First-principles data

- intermetallic NiFe (#166): DFT (LDA) density of states within about 0.2 eV of the Fermi level 1.028 states/eV per atom, mean Fermi velocity 3.365 10⁵ m/s, spin polarisation near the Fermi level -25.64 %, largest spin moment on one atom 2.263 μB; vs expt.: NiFe (alloy, Fm-3m): ordered moment = 2.6 μB (for Fe, neutron diffuse scattering)
- K$_2$TeBrF$_6$ (#225), under 1 GPa pressure: DFT (r2SCAN) density of states within about 0.2 eV of the Fermi level 0.357 states/eV per atom
- Rh (Fm-3m): DFT-PBE density of states within about 0.2 eV of the Fermi level 1.364 states/eV per atom, mean Fermi velocity 5.875 10⁵ m/s, shear modulus (Hill average) 155.5 GPa, Young's modulus (Hill average) 388.4 GPa, elastic constant C11 413.9 GPa, elastic constant C12 179.4 GPa; vs expt.: shear modulus = 149 GPa, Young's modulus = 378 GPa (fcc, 293 K, dynamic), C11 = 413 GPa (fcc, 300 K), C12 = 194 GPa (fcc, 300 K)
- CuGe$_4$Se$_3$Te$_2$ (#160): DFT-PBEsol density of states within about 0.2 eV of the Fermi level 0.436 states/eV per atom
- CsCl-type ruthenium monosilicide, at the lattice parameters of RuAl: DFT (r2SCAN) density of states within about 0.2 eV of the Fermi level 0.128 states/eV per atom
- tantalum heminitride (Ta$_2$N) (#164), -3.6% uniaxial strain parallel to [0001]: DFT-PBEsol density of states within about 0.2 eV of the Fermi level 0.344 states/eV per atom, mean Fermi velocity 6.851 10⁵ m/s, energy relative to the unstrained cell 16.66 meV/atom, uniaxial stress, positive in tension -11.66 GPa
- TaSn3Se8, sheet: DFT (r2SCAN) (remark: doubtful) density of states within about 0.2 eV of the Fermi level 0.234 states/eV per atom
- B4AlP4As (Imm2): PBE+D3(BJ) density of states within about 0.2 eV of the Fermi level 0.126 states/eV per atom
- intermetallic LuHg (#221), at the lattice parameters of LuAu: vdW-DF-cx density of states within about 0.2 eV of the Fermi level 0.744 states/eV per atom, mean Fermi velocity 4.723 10⁵ m/s, shear modulus (Hill average) 44.13 GPa, Young's modulus (Hill average) 119.3 GPa, elastic constant C11 162.1 GPa, elastic constant C12 120.1 GPa
- tin silicide (Sn$_2$Si$_3$) (#8), (001) biaxial strain, ε$_∥$ = +2%, ε$_⊥$ = 0: DFT-PBE density of states within about 0.2 eV of the Fermi level 0.050 states/eV per atom, energy relative to the unstrained cell 8.890 meV/atom, mean in-plane stress, positive in tension 2.567 GPa
- boron monophosphide (BP) (#187): GFN1-xTB (tight binding) density of states within about 0.2 eV of the Fermi level 0.420 states/eV per atom, mean Fermi velocity 10.33 10⁵ m/s, energy relative to the wurtzite structure 1141 meV/atom
- cobalt nickel titanium germanide (Co$_2$Ni$_2$TiGe) (#156), under 5 GPa pressure: SCAN density of states within about 0.2 eV of the Fermi level 0.663 states/eV per atom
- hafnium indium carbide MAX phase, (0001) biaxial strain, ε$_∥$ = +4.5%, ε$_⊥$ = 0: DFT-PBE density of states within about 0.2 eV of the Fermi level 0.259 states/eV per atom, mean in-plane stress, positive in tension 12.59 GPa
- TaTiW2 (Pmmm): DFT-PBEsol density of states within about 0.2 eV of the Fermi level 1.217 states/eV per atom, mean Fermi velocity 4.526 10⁵ m/s
- zirconium hafnium silicide (ZrHfSi$_2$) (#47): DFT-PBEsol density of states within about 0.2 eV of the Fermi level 0.447 states/eV per atom, mean Fermi velocity 4.418 10⁵ m/s
- TaNbC2 (P-6m2): DFT-PBE density of states within about 0.2 eV of the Fermi level 0.450 states/eV per atom, mean Fermi velocity 5.918 10⁵ m/s